At the HISS level, a (11-20) film of ScInAl (about 14 Å thick, with Mg for the outermost Al) shows a work function φ of 4.20 eV.

At the rMS-RPBEl level, Br_S (next to 1 Ge) in Ag₂GeS₃ (Cmc2₁, orthorhombic) (on 1 of 24 sublattice sites) shows a calculated largest E_g near the Fermi energy of 0.485 eV. Measurements on undoped Ag2GeS3 (Cmc21) find a band gap of 1.98 eV (optical absorption edge).

According to PBEsol, a (0 1 0)-oriented Al₅Rh₆Ti surface (Cmmm, orthorhombic) (film 12.6 angstroms in thickness) has a D(E) averaged from about 0.2 eV below to about 0.2 eV above E_F of 0.390 states/eV per atom.

At the r2SCAN level, neutral V_Si in CuYSi (P6̄m2, hexagonal) (36-atom host supercell) shows a D(E) averaged from about 0.4 eV below to about 0.4 eV above E_F of 0.536 states/eV per atom.